Computed values

With rVV10, we obtain for LiGaSe2 [Pna21] a formation energy from the elements of -0.9 eV atom⁻¹.
With r2SCAN+D4, we obtain for EuAuSb [P63/mmc] a total magnetic moment per atom of 2.3 μ_B/atom. In experiments on it, the saturation moment per atom is 2.273 μB (single crystal, in a saturating field, in the basal plane, Isothermal magnetization at 2 K).
Calculations on inverse spinel MgFe$_{2}$O$_{4}$ [Imma, No. 74] with DFT (r2SCAN) yield a total magnetic moment per atom of 0.0 μ_B/atom. Experimentally, MgFe2O4 (spinel, Fd-3m) has a saturation moment per atom of 0.157 μB (extrapolated to 0 K).
With hybrid DFT (HSE06), we obtain for Ag$_{2}$MoI$_{4}$O$_{14}$ [C2/c, No. 15] a cell volume per atom of 15 Å³ per atom. As measured, it has a volume of 14.80 Å³/atom (293 K, diffraction).
With BLYP, we obtain for spinel Ag$_{2}$MoO$_{4}$ (remark: the highest of several) a zone-center LO phonon frequency of 810 cm⁻¹.
With DFT-PBEsol, we obtain for ZnTa$_{2}$O$_{6}$ [P4$_{2}$/mnm, No. 136] an a of 4.742 Å and a cell length c of 9.152 Å.
With r2SCAN+D3, we obtain for CsCl-type CsBr [Pm$\bar{3}$m, No. 221] (remark: of the electrons alone, at long wavelengths) an index of refraction of 1.71 and a n$_{max}$ − n$_{min}$ of 0.000. When it is measured, the refractive index is 1.6984 (at 589.3 nm).
Calculations on K$_{2}$WO$_{4}$ [C2/m, No. 12] with hybrid DFT (HSE06) yield an a of 12.454 Å, a length of lattice vector b of 6.198 Å, a cell length c of 7.617 Å and a crystallographic angle β of 116.29 °. In experiments on it, a = 12.39, b = 6.105, c = 7.56 Å (crystal structure determination, on the paper's own axes).
With BEEF-vdW, we obtain for filled skutterudite LaRu$_{4}$Sb$_{12}$ a cell volume per atom of 25 Å³ per atom.
With B3LYP, we obtain for Ba$_{2}$YInTe$_{5}$ [Cmc2$_{1}$, No. 36] a cell volume per atom of 40 Å³ per atom. As measured, it has a volume of 35.49 Å³/atom (153 K, diffraction).
Calculations on scheelite-type BaWO4 [I41/a] with DFT (r2SCAN) yield an a of 5.644 Å and a cell length c of 12.687 Å. Measurements on it find a = 5.61, c = 12.71 Å.
With optB86b-vdW, we obtain for L12 NbRh$_{3}$ a formation energy from the elements of -0.5 eV atom⁻¹.
Calculations on GaCl3 [C2/m] with DFT-PBE yield a formation energy from the elements of -1.2 eV atom⁻¹. As measured, it has a formation enthalpy of -525 kJ/mol, or -1.36 eV/atom (298 K, thermochemical tables).
With vdW-DF-cx, we obtain for orthorhombic Mo$_{2}$C a cell volume per atom of 12 Å³ per atom.
Calculations on cubic GaMo$_{4}$S$_{8}$ with B3LYP yield a computed direct gap E$_{g}$^dir of 1.35 eV.
With DFT (r2SCAN), we obtain for LaPt [Cmcm, No. 63] a cell volume per atom of 25 Å³ per atom.
Calculations on Li2ZnGe [F-43m] with DFT (r2SCAN) yield a cell volume per atom of 14 Å³ per atom. When it is measured, the volume is 14.28 Å³/atom (diffraction).
Calculations on columbite CoNb$_{2}$O$_{6}$ with DFT-PBE yield a high-frequency dielectric constant of 7.74.
Calculations on rhombohedral TiF3 [R-3c] with vdW-DF-cx yield a total magnetic moment per atom of 0.2 μ_B/atom.
With AM05, we obtain for Cr$_{2}$O$_{3}$ [R$\bar{3}$c, No. 167] (remark: in its own antiferromagnetic order) a total magnetic moment per atom of 0.0 μ_B/atom.
Calculations on CeN [Fm$\bar{3}$m, No. 225] with hybrid DFT (HSE06) yield a spin moment of cerium of 0.92 μB.
Calculations on monoclinic ZrO$_{2}$ [P2$_{1}$/c, No. 14] with B3LYP yield an isotropic modulus of rigidity of 93.3 GPa, an isotropic modulus of elasticity E of 243 GPa, an isotropic Poisson ratio ν of 0.302, a second-order elastic constant C$_{11}$ of 346 GPa, a second-order elastic constant C$_{12}$ of 158 GPa and a second-order elastic constant C$_{13}$ of 115 GPa. In experiments on ZrO2 (P21/c), the shear modulus is 97 GPa (baddeleyite), the Young's modulus is 241 GPa (monoclinic) and the Poisson's ratio is 0.3 (monoclinic, ceramic).
Calculations on hexagonal perovskite Ba$_{5}$Ta$_{4}$O$_{15}$ with revTPSS yield an a of 5.797 Å and a cell length c of 11.828 Å. Measurements on it find a = 5.789, c = 11.82 Å (298 K, powder X-ray diffraction).
Calculations on Fe2P [P-62m] with r2SCAN+D3 yield a spin moment of iron of 2.43 μB. In experiments on it, the ordered moment is 2.2 μB (for Fe, the largest, at the site with five P neighbours, by neutron diffraction).